DFT (r2SCAN) predicts that the neutral $\mathrm{B_{Co}}$ defect (4-fold site) in Co$_{5}$B$_{2}$Si (Fmmm, #69) (32-site supercell) has a density of states within about 0.4 eV of the Fermi level of 0.495 states/eV per atom, a spin polarisation near the Fermi level of -32.27 %, a net spin moment of the cell of 18.82 μB and a largest spin moment on one atom of 1.371 μB.

Experiment gives undoped Pb4SnSe4Te (alloy, Fm-3m) a band gap of 0.14 eV (300 K, handbook value). DFT (PBEsol) predicts that the neutral $\mathrm{Sn_{i}}$ defect in Pb$_{4}$SnSe$_{4}$Te (Cm, #8) (30-site supercell) has a theoretical widest gap near the Fermi level of 0.393 eV and a theoretical gap between filled and empty levels of 0.000 eV.

hybrid DFT (HSE06) predicts that the neutral $\mathrm{Al_{I}}$ defect (next to 1 I and 4 La) in La$_{3}$Al$_{2}$I$_{2}$ (P$\bar{1}$, #2) (28-site supercell) has a density of states within about 0.4 eV of the Fermi level of 0.465 states/eV per atom.

DFT (r2SCAN) gives the (100) surface of Ba$_{4}$GaO (Pmn2$_{1}$, #31) (10.6 Å thick) a work function of 1.88 eV.

r2SCAN+rVV10 gives the (110) surface of LaCN$_{2}$F (P2$_{1}$/m, #11) (9.4 Å thick) an electron affinity of 2.14 eV.

r2SCAN+SOC gives Cs$_{2}$PdH$_{2}$ (Pnnm, #58) a theoretical band gap of 2.05 eV.

DFT (r2SCAN) gives orthorhombic ordered Ba0.5Ca0.5O(0 1 0) (Pnma, orthorhombic) (3.7 Å film) a surface energy of 0.61 J/m2.

hybrid DFT (HSE06) gives TaW$_{2}$Mo (Imm2, #44) (remark: doubtful: it includes the strain energy of another functional's geometry) a formation energy of -0.10 eV/atom.